First-principles data

1. Ti₂Ta₂Rh in #139: r2SCAN meta-GGA calculated VBM–CBM gap 0.0 eV
2. Pd₈Si₂As in #12: r2SCAN meta-GGA calculated VBM–CBM gap 0.0 eV
3. C₁₅H₁₃AgN₈O₃ in #2: HSE06 hybrid DFT calculated VBM–CBM gap 4.0 eV
4. ScZr2NiCu2Al3 in Amm2: r2SCAN meta-GGA calculated VBM–CBM gap 0.0 eV
5. LiGeSe2 in P-1: HSE06 hybrid DFT calculated VBM–CBM gap 2.1 eV; vs measured: band gap = 2.08 eV (UV-visible-NIR diffuse reflectance)
6. Nb₅SnB₂ in #140: r2SCAN meta-GGA calculated VBM–CBM gap 0.0 eV
7. Cu₂O(SeO₃)-II: HSE06 hybrid DFT calculated VBM–CBM gap 3.5 eV; vs measured: Cu2O(SeO3) (cubic chiral, P213): band gap = 2.5 eV (single crystal, 15 K, spectroscopic ellipsometry)
8. Rb₂PbBr₄ in #55: HSE06 hybrid DFT calculated VBM–CBM gap 3.7 eV
9. Sc₄PdAu₂Ga in #166: r2SCAN meta-GGA calculated VBM–CBM gap 0.0 eV
10. LiSnAsF6 in P3: HSE06 hybrid DFT calculated VBM–CBM gap 5.2 eV
11. VO(OH) in #62: r²SCAN+U calculated VBM–CBM gap 0.8 eV
12. MgGeF₆ in #148: HSE06 hybrid DFT calculated VBM–CBM gap 8.7 eV